r²SCAN predicts that rhombohedral CuCoOSe [#160] (remark: doubtful: it includes the strain energy of another functional's geometry) has an energy of formation of -0.5 eV/atom.
PET-OMat-S (machine-learned potential) predicts that wurtzite ZnSe [#186] has a lowest optical phonon at the zone centre (negative if imaginary) of 53.10 cm⁻¹.
GW (G0W0 from PBE) predicts that trigonal WMoS3Se [#156] (biaxial ε_∥ = -1.5%, (0001) plane) (remark: doubtful) has a calculated band gap of 1.2 eV.
SevenNet-0 (machine-learned potential) gives monoclinic LaScSi2O7 [#5] (at 16 gigapascals) a volume of 11 Å³/atom.
LDA predicts that cubic perovskite LiTaO3 (remark: doubtful) has a hole mass (harmonic mean over directions) of 1.635 m_e.
PBE predicts that Ti2CSn MAX phase (under +2.25% shear between [0001] and [1-100]) has a density of states within about 0.2 eV of the Fermi level of 0.475 states/eV per atom, an energy relative to the unstrained cell of 2.202 meV/atom and a shear stress of 2.105 GPa.
Stillinger-Weber (force field) predicts that monoclinic Cd5Zn3Te8 [#8] has a bulk modulus of 47 GPa.
LDA gives TiNbVN3 [Imm2] a density of states within about 0.2 eV of the Fermi level of 0.549 states/eV per atom.
Experiment gives unstrained WSnO4 (Pnna) a volume of 13.65 Å³/atom (diffraction). PET-OMAD-S (machine-learned potential) predicts that orthorhombic WSnO4 (biaxial ε_∥ = +1%, (100) plane) has a volume of 14 Å³/atom.
PBEsol gives cubic TaW [#221] (remark: doubtful: it includes the strain energy of another functional's geometry) an energy of formation of -0.1 eV/atom.
PBE predicts that monoclinic Ge3Si3N8 [#5] (ε_[100] = -0.5%, uniaxial) has a volume of 11 Å³/atom.
PET-OMat-S (machine-learned potential) predicts that trigonal ZnSiN2 [#156] has an elastic constant C44 of 71.88 GPa, a Poisson's ratio (Hill average) of 0.268, a longitudinal speed of sound in a polycrystal of 7.731 km/s, a transverse speed of sound in a polycrystal of 4.352 km/s and an elastic Debye temperature of 652.8 K.
rSCAN predicts that rhombohedral PbHgSe2 [#166] has an energy of formation of -0.4 eV/atom.
PBE gives orthorhombic TiNbO4 [#31] (biaxial ε_∥ = -2.4%, (100) plane) a density of states within about 0.4 eV of the Fermi level of 0.483 states/eV per atom.
PBE predicts that cubic NiRu [#221] (at 1.5 gigapascals) has a density of states within about 0.2 eV of the Fermi level of 1.189 states/eV per atom and a mean Fermi velocity of 4.132 10⁵ m/s.
PBEsol predicts that cubic Ni2MnHg [#225] (fixed Ni2MnIn cell) has a density of states within about 0.2 eV of the Fermi level of 0.682 states/eV per atom, a mean Fermi velocity of 4.245 10⁵ m/s, a spin polarisation near the Fermi level of -40.12 % and a largest spin moment on one atom of 3.534 μB.